First-principles data

monoclinic CuCs2SbO4 in No. 11 by r²SCAN -> bulk modulus 22 GPa
monoclinic In2CdMgI6 in No. 11 by r2SCAN+rVV10 -> bulk modulus 18 GPa
hexagonal Mn2GeC in No. 194 by r²SCAN -> bulk modulus 166 GPa
rhombohedral TaTlF6 in No. 166 by r²SCAN -> bulk modulus 21 GPa
tetragonal LaBaH2OF in No. 129 by r2SCAN+rVV10 -> bulk modulus 63 GPa
orthorhombic TaSi2P2SeS in No. 62 by r²SCAN -> bulk modulus 34 GPa
β-zinc molybdenum oxide by r2SCAN+U+rVV10 -> bulk modulus 159 GPa
cubic AlIn7P8 in No. 216 by r2SCAN+rVV10 -> bulk modulus 73 GPa
TaNb3C4 in Cmmm by r²SCAN -> bulk modulus 319 GPa
trigonal MgB2C2 in No. 162 by GGA-PBEsol -> bulk modulus 156 GPa
monoclinic TaSbO4F2 in No. 12 by r²SCAN -> bulk modulus 47 GPa
CsNi3Ge4 in R-3m by GGA-PBEsol -> bulk modulus 29 GPa
orthorhombic Ir4Th3Si4 in No. 71 by r²SCAN -> bulk modulus 176 GPa
rhombohedral Pt4Pd in No. 166 by r²SCAN -> bulk modulus 245 GPa
triclinic AlGa7Li5NaSb2Te12 in No. 1 by r²SCAN -> bulk modulus 33 GPa
hexagonal Hg3Cu in No. 193 by r2SCAN+D3 -> bulk modulus 46 GPa
orthorhombic ZnMn2MgRb2As4 in No. 21 by r²SCAN -> bulk modulus 27 GPa
trigonal LiB24N24 in No. 162 by r2SCAN+D4 -> bulk modulus 148 GPa
hexagonal Ti3S4 in No. 176 by r²SCAN -> bulk modulus 79 GPa
rhombohedral Al16Pt8Li3Cs in No. 166 by r²SCAN -> bulk modulus 91 GPa
tetragonal Cu2Bi2Pb2O4TeSe in No. 129 by r2SCAN+rVV10 -> bulk modulus 51 GPa
cubic K3AsO3 in No. 198 by r2SCAN+rVV10 -> bulk modulus 28 GPa
rhombohedral LiNaSbAsO6 in No. 146 by r2SCAN+rVV10 -> bulk modulus 70 GPa
cryolite-type ScNa3Cl6 by r2SCAN+rVV10 -> bulk modulus 27 GPa
hexagonal Be6Mo6WB8 in No. 176 by r²SCAN -> bulk modulus 273 GPa
orthorhombic AuPt3Ti3ScGe4 in No. 25 by GGA-PBEsol -> bulk modulus 149 GPa
Sc3V6C8 in R-3 by r²SCAN -> bulk modulus 202 GPa
WC-type vanadium(III) nitride in No. 187 by r²SCAN -> bulk modulus 358 GPa [experimental value: VN (Fm-3m): bulk modulus 268 GPa (single crystal, film, Voigt-Reuss-Hill average of measured single-crystal elastic constants)]
trigonal HfLi2N2 in No. 164 by r²SCAN -> bulk modulus 146 GPa
Ir4Ge3Sb6Se3 in R-3 by r2SCAN+rVV10 -> bulk modulus 104 GPa
CuPt-ordered GaInAs2 in No. 160 by r²SCAN -> bulk modulus 63 GPa
tetragonal Bi4Pb3Pd3 in No. 83 by r²SCAN -> bulk modulus 66 GPa